Computed values

According to DFT (PBEsol), PtNi3Si4 (space group Amm2) has a calculated band gap of 0.00 eV.
Measurements on LiGaS2 (Pna21) find a band gap of 4.15 eV. At the hybrid DFT (HSE06) level, orthorhombic LiGaS2 (space group Amm2, no. 38) shows a calculated band gap of 3.07 eV.
At the HSE06@PBE level, trigonal Cd4HgS5 (space group P3m1, no. 156) (ordered P3m1 structure with 20% unlike-atom pairs) shows a calculated band gap of 1.47 eV.
At the vdW-DF-cx level, rhombohedral TiAl3O6 (space group R3, no. 146) shows a calculated band gap of 0.00 eV.
According to hybrid DFT (HSE06), InVN2Cl2 (space group Cm) (-3% biaxial strain in the (100) plane) has a calculated band gap of 2.69 eV.
According to DFT (PBEsol), orthorhombic Co2C (space group Pnnm, no. 58) (+3.6% equibiaxial strain in (001)) has a calculated band gap of 0.00 eV.
According to DFT (PBE), hexagonal AuAg (space group P-6m2, no. 187) has a calculated band gap of 0.00 eV.
According to PBE0@PBE, rhombohedral AgLiTaNbO6 (space group R3, no. 146) (uniaxially strained by +2% along [0001]) has a calculated band gap of 4.99 eV.
At the PBE0@PBE level, orthorhombic CdZnTe2 (space group Pmm2, no. 25) (under biaxial strain of +1.5% in the (001) plane, other dimensions fixed) shows a calculated band gap of 2.08 eV.
According to rVV10, orthorhombic InCuO (space group Pma2, no. 28) has a calculated band gap of 0.00 eV.
According to r2SCAN+D3(BJ), trigonal TaWMoS6 (space group P3m1, no. 156) (+0.75% equibiaxial strain in (0001)) has a calculated band gap of 0.00 eV.
At the GW (G0W0 from PBE) level, tetragonal ZrGeO4 (space group P-4m2, no. 115) shows a calculated band gap of 1.81 eV.
According to DFT (PBEsol), Sn3SSeTe (space group P3m1) (on the lattice of Ge3SSeTe) has a calculated band gap of 0.00 eV.
At the TPSS level, cubic Sn3SiC4 (space group P-43m, no. 215) shows a calculated band gap of 1.51 eV.
Experiment gives PbHfO3 (perovskite, Pbam) at ambient pressure a band gap of 3.4 eV (optical measurement). At the GLLB-SC level, cubic PbHfO3 (space group Pm-3m) (at 6 GPa) shows a calculated band gap of 4.66 eV.
At the DFT (PBEsol) level, hexagonal WAl (space group P-6m2, no. 187) shows a calculated band gap of 0.00 eV.
At the GW (G0W0 from PBE) level, tetragonal HfGeO4 (space group P-4m2, no. 115) shows a calculated band gap of 1.85 eV.
In experiments on unstrained NbP (I41md), the band gap is 0 eV (a metal, no gap). According to vdW-DF2, NbP (space group I41md) (-1.6% uniaxial strain along [110]) has a calculated band gap of 0.00 eV.
At the hybrid DFT (HSE06) level, tetragonal Ba2MnCrO6 (space group P4/mmm, no. 123) (remark: not the ground state) shows a calculated band gap of 0.00 eV.
According to DFT (PBE), orthorhombic Pb2TiRuO6 (space group Pmm2, no. 25) (-0.8% equibiaxial strain in (001)) has a calculated band gap of 0.00 eV.
At the DFT (PBE) level, tetragonal La2Bi (space group I4/mmm, no. 139) (+1.5% equibiaxial strain in (001)) shows a calculated band gap of 0.00 eV.
At the DFT (PBE) level, Nb4CrCN4 (space group R3m) shows a calculated band gap of 0.00 eV.
In experiments on unstrained LiIrGa2 (Fm-3m), the band gap is 0 eV (a metal, no gap). At the rSCAN level, LiIrGa2 (space group Fm-3m) (+3% biaxial strain in the (001) plane) shows a calculated band gap of 0.00 eV.
At the HSE06@PBE level, tetragonal ZnSn3O4 (space group P4mm, no. 99) shows a calculated band gap of 1.75 eV.